How well do first-principles methods describe (C6H10O4N2)Cl2 (P-1)?

Volume: calculated: r²SCAN+rVV10 9.33 Å³/atom | lab: 9.84 Å³/atom (296 K, diffraction)